First-principles data

bismuth tantalate (C2/c) by hybrid DFT (HSE06) -> calculated band gap 4.16 eV; vs observed: BiTaO4 (phase not stated): band gap 2.7 eV
Sn₂NbS₂ (R3m) by DFT-LDA -> heat of formation -0.77 eV atom⁻¹
TiTcAl₆ (Cmmm) by DFT (r2SCAN) -> crystal density 4.29 g/cm3, cohesive energy per atom 4.48 eV atom⁻¹, DOS at the Fermi level 0.317 per eV per atom
SrAu (Pm-3m) by DFT (PBEsol) -> net spin moment 0.00 Bohr magnetons per atom
Yb₃Mg (Pm3̄m) by r²SCAN+rVV10 -> net spin moment 0.00 Bohr magnetons per atom
CdGeN2 (Pna21) by DFT (r2SCAN) -> optical permittivity ε_opt 6.11, lowest zone-centre optical mode frequency 89 cm⁻¹, ω_max(Γ) with LO–TO splitting 826 cm⁻¹
YSc₃(BO₃)₄ (R32) by r²SCAN+rVV10 -> crystal density 3.56 g/cm3, energy relative to competing phases 23 meV/atom, cohesive energy per atom 7.14 eV atom⁻¹
Tl₂HgGaTe₅ (Imm2) by r²SCAN+rVV10, for the best-conducting or the mean polarisation -> lowest plasmon energy (best-conducting or mean polarization) 1.65 eV
RbI₂Br (Cm) by r²SCAN+rVV10 -> heat of formation -0.96 eV atom⁻¹
La₂SbBr₂ (P3̄m1) by r²SCAN+rVV10 -> maximum plasma frequency over all directions 3.36 eV, mean in-plane plasma energy ħω_p 3.36 eV
NaCuTiS₃ (Pnma) by DFT (r2SCAN) -> mean atomic volume 18.4 A^3/atom
KPH2Se2 (C2/c) by hybrid DFT (HSE06) -> calculated band gap 3.51 eV
KTl₂ (Imma) by DFT (PBEsol) -> logarithmically averaged phonon energy ħω_log 4.6 meV, clean-limit London penetration depth 88 nm, coherence length ξ of the defect-free superconductor 92 nm, Fermi-surface variation of the superconducting energy gap Δ 23 %, twice the first moment of the Eliashberg function α²F(ω) 39 meV²
Ga₃O₃(PO₄) (R3m) by DFT (r2SCAN) -> crystal density 4.81 g/cm3, energy relative to competing phases -2 meV/atom, cohesive energy per atom 5.10 eV atom⁻¹; vs observed: density 4.807 g/cm³ (single crystal, 293 K, X-ray density, single-crystal XRD)
Ca₃Pt₂AuAs₃ (P6̄m2) by DFT (PBEsol) -> minimum directional plasma frequency 1.03 eV, maximum plasma frequency over all directions 5.03 eV, root mean square Fermi velocity 5.05 10⁵ m/s, resistivity scaling figure of merit ρ0 × λ 19.0 10⁻¹⁶ Ω m², best-axis ρλ product 13.6 10⁻¹⁶ Ω m², ρ × λ (worst-case axis) 87.3 10⁻¹⁶ Ω m²
ScAlSi (Cmcm) by phonons alone in r²SCAN, at 300 K -> electron λ_mfp (300 K, r2SCAN) 12.7 nm
Li₂Pd₂Al (R3̄m) by DFT (r2SCAN) -> mean atomic volume 13.8 A^3/atom
RaC₄O₄ (I4₁/a) by DFT (r2SCAN) -> static dielectric constant 8.3
alpha-BiB3O6 (C2) by DFT (r2SCAN) -> hydrostatic charge constant (dh) 25.7 pC/N, lowest principal piezoelectric d coefficient (E ∥ polar axis) -17.4 pC/N, maximum shear piezoelectric coefficient 48.3 pC/N, highest piezoelectric coupling k² for thickness-shear vibration 32.7 %
ordered Sr₁.₅Ca₀.₅Pt (P4̄m2) by r²SCAN+rVV10 -> mean atomic volume 31.2 A^3/atom
TiCoSi (P6̄2m) by DFT (r2SCAN) -> crystal density 5.81 g/cm3, energy relative to competing phases 22 meV/atom, cohesive energy per atom 5.43 eV atom⁻¹, DOS at the Fermi level 0.39 per eV per atom
ScAg2Al (Fm-3m) by DFT (PBEsol) -> logarithmically averaged phonon energy ħω_log 11.1 meV, twice the first moment of the Eliashberg function α²F(ω) 96 meV²
PtTe₂Br₆ (P1̄) by rev-vdW-DF2 -> net spin moment 0.00 Bohr magnetons per atom
Pd2Be (I4/mmm) by DFT (r2SCAN) -> root mean square Fermi velocity 9.08 10⁵ m/s
RbInBr2 (P4/nmm) by r²SCAN+rVV10 -> calculated smallest direct gap 2.22 eV
LiAlCl4 (I-4) by r²SCAN+rVV10 -> mean atomic volume 24.9 A^3/atom; vs observed: LiAlCl4 (P21/c): volume 24.63 Å³/atom (diffraction)
thiospinel CuIr₂S₄ (Fd3̄m) by DFT (r2SCAN) -> minimum ħω_p over polarizations 2.26 eV, solar absorptivity of a planar surface 65 %, luminous transmittance in daylight (200 nm film) 1 %, second-highest principal plasma energy divided by the highest 1
ordered Hg₀.₅Zn₀.₅Te (R3m) by r²SCAN+rVV10 -> crystal density 6.91 g/cm3, energy relative to competing phases 21 meV/atom, cohesive energy per atom 2.18 eV atom⁻¹
AgO (R-3) by DFT (r2SCAN) -> heat of formation -0.12 eV atom⁻¹; vs observed: Ag2O2 (P21/c): formation enthalpy -5.8 kcal/mol (298 K)
K₂NaInSb₂ (Cmce) by r²SCAN+rVV10 -> net spin moment 0.00 Bohr magnetons per atom
Cu2BeZn (P4/mmm) by DFT (r2SCAN) -> heat of formation -0.11 eV atom⁻¹
LLF (I4₁/amd) by DFT (r2SCAN) -> heat of formation -3.98 eV atom⁻¹